Within r²SCAN, SbTiNbO6 (space group P-1) (+1% biaxial strain in the (001) plane) is found to have a distance from titanium to the furthest atom in its first coordination sphere of 2.221 Å and an ε$_{⊥}$ (normal to the (001) plane) of -0.691 %.
Within HSE06, TiPtSi (space group F$\bar{4}$3m) (constrained to the HfPtSi lattice) is found to have a calculated lowest direct band-gap energy E$_{dir}$ of 2.466 eV.
GaBP$_{2}$ (space group P3m1) ((0001) in-plane biaxial strain of +1%) was studied in PBEsol, where its calculated lowest direct band-gap energy E$_{dir}$ equals 0.896 eV.
Within optB88-vdW, Sn2ZrNbO6 (space group Pmm2) is found to have a mean atomic volume of 14 Å3/atom.
Within PBEsol, Te$_{2}$MoO$_{9}$ (space group P$\bar{3}$m1) (pressure: 15 GPa) is found to have a calculated lowest direct band-gap energy E$_{dir}$ of 1.245 eV.
Within rSCAN, NbRu (space group P4/mmm) (pressure: 12 GPa) is found to have a calculated bandgap energy of 0.0 eV.
Within HSE06@PBE, In$_{2}$AlN$_{3}$ (space group Cmc2$_{1}$) is found to have a calculated lowest direct band-gap energy E$_{dir}$ of 2.001 eV.
Within PBE, Mg$_{3}$Zn$_{3}$TeS$_{2}$Se$_{3}$ (space group P31m) is found to have a hole conductivity effective mass (directional harmonic mean) of 0.372 m₀, a Hill shear modulus of 19.89 GPa, a Hill Young's modulus E$_{H}$ of 52.75 GPa, an elastic modulus C$_{11}$ of 78.79 GPa and an elastic modulus C$_{12}$ of 38.93 GPa.
Within rev-vdW-DF2, InBN$_{2}$ (space group Pmmn) is found to have a calculated bandgap energy of 0.6 eV.
In experiments on Cu2CdGeSe4 (I-42m), the band gap is 1.2 eV (tetragonal stannite, single crystal, 300 K, optical absorption). Within HSE03, Cu2CdGeSe4 (space group I-42m) is found to have a calculated lowest direct band-gap energy E$_{dir}$ of 0.527 eV.
Within LDA, TlBiMo$_{2}$O$_{6}$ (space group Pmm2) ((100) in-plane biaxial strain of +3%) is found to have a density of electronic states g(E) within roughly 0.2 eV on either side of the Fermi level of 0.329 states/eV per atom.
CsBa2AsBr2 (space group P-6m2, hexagonal) was studied in PET-OMAD-S+D3(BJ) (machine-learned potential), where its mean atomic volume equals 38 Å3/atom.
Within PBEsol0, La$_{2}$YAlO$_{6}$ (space group P$\bar{6}$m2) is found to have a calculated bandgap energy of 5.6 eV.
Experimentally, LiNbO3 (R3c) has a static permittivity of 28 (single crystal, along polar axis). ferroelectric LiNbO3 (space group R3c) was studied in PBEsol, where its static dielectric constant equals 38.
Within PBEsol, InY2AlN4 (space group P3m1) (-0.5% biaxial strain in the (0001) plane) is found to have a mean atomic volume of 15 Å3/atom.
Within PBEsol, a two-dimensional structure of AgBP$_{2}$S$_{6}$ (isotropic in-plane strain of -0.75%) is found to have an average electron effective mass of 0.70 m₀.
Within RPBE, vanadium dioxide(B) is found to have a density of electronic states g(E) within roughly 0.4 eV on either side of the Fermi level of 0.403 states/eV per atom, a spin polarisation of the electronic states near the Fermi level of 95.67 % and a maximum local spin moment of 1.194 Bohr magnetons.
Within PBEsol, ordered InSb$_{0.8}$As$_{0.2}$ (space group Imm2) (remark: doubtful: it includes the strain energy of another functional's geometry) is found to have a formation energy of -0.1 eV/atom.
LiPt$_{6}$Pd (space group P4/mmm) (-2% [001] uniaxial strain) was studied in PBE, where its mean atomic volume equals 15 Å3/atom.
ordered Cd$_{0.375}$Zn$_{0.625}$S (space group P3m1) was studied in PBE, where its hole conductivity effective mass (directional harmonic mean) equals 0.566 m₀.
Within PBE, alpha-gallium phosphate (space group P3$_{1}$21) ((0001) in-plane biaxial strain of -1%) is found to have a strain energy E$_{s}$ of 0.911 meV per atom and an average in-plane stress (tensile positive) of -0.722 GPa.
Within r²SCAN, SrTi$_{2}$PbO$_{6}$ (space group P4/mmm) (pressure: 2 GPa) is found to have an a of 3.912 Å, a volumetric mass density of 6.743 g/cm^3, an average distance from each atom to its closest neighbor of 2.114 Å and a ⟨d$_{NN}$⟩ (Ti site, 6-fold coordination) of 1.957 Å.
ordered PbZr$_{0.5}$Ti$_{0.5}$O$_{3}$ (space group P4mm) (-1% [110] uniaxial strain) was studied in PET-OMAD-S+D3(BJ) (machine-learned potential) (remark: doubtful: it relaxed to a cell whose proportions differ from the given one's by over 8%), where its mean atomic volume equals 13 Å3/atom.
HfNbCN (space group P3m1) was studied in PET-OMat-S (machine-learned potential), where its min. optical phonon freq. at Γ (imag. as negative) equals 121.1 cm^-1.
In the lab, Si3N4 (amorphous) shows a band gap of 5.0 eV (298 K). Within PBE+D3, beta-silicon nitride is found to have a calculated bandgap energy of 4.2 eV.
When YAlO3 (phase not stated) is measured, the static permittivity is 16 (77 K, at 10 GHz). yttrium orthoaluminate (YAlO$_{3}$) (space group R32) was studied in PBEsol, where its static dielectric constant equals 18.
zeta-Fe2N-type ditungsten carbide was studied in RPBE, where its density of electronic states g(E) within roughly 0.4 eV on either side of the Fermi level equals 0.470 states/eV per atom.
ordered TaW$_{0.5}$Mo$_{0.5}$P$_{2}$ (space group Pmm2) was studied in SCAN, where its density of electronic states g(E) within roughly 0.2 eV on either side of the Fermi level equals 0.428 states/eV per atom.
Within LDA, Ti (space group Im-3m) is found to have a density of electronic states g(E) within roughly 0.2 eV on either side of the Fermi level of 2.019 states/eV per atom and an avg. Fermi velocity v$_{F}$ of 3.296 10⁵ m/s.
Within PBEsol, ordered Hf$_{0.25}$Zr$_{0.75}$C (space group P4/mmm) ((001) in-plane biaxial strain of +0.5%) is found to have an a of 3.308 Å, a c-axis lattice parameter of 9.291 Å, a volumetric mass density of 8.171 g/cm^3, an average distance from each atom to its closest neighbor of 2.315 Å, a distance from carbon to the closest atom in its first coordination shell of 2.305 Å and a distance from carbon to the furthest atom in its first coordination sphere of 2.341 Å.
Within MACE-MPA-0+D3(BJ) (machine-learned potential), InAl5P6 (space group P3m1) is found to have a Hill shear modulus of 39.16 GPa, a Hill Young's modulus E$_{H}$ of 102.7 GPa, an elastic modulus C$_{11}$ of 148.4 GPa, an elastic modulus C$_{12}$ of 72.35 GPa, an elastic modulus C$_{13}$ of 50.51 GPa and an elastic modulus C$_{33}$ of 170.9 GPa.
Within PBE, ordered HgS$_{0.5}$Se$_{0.5}$ (space group R$\bar{3}$m) (remark: doubtful: it includes the strain energy of another functional's geometry) is found to have a formation energy of 0.0 eV/atom.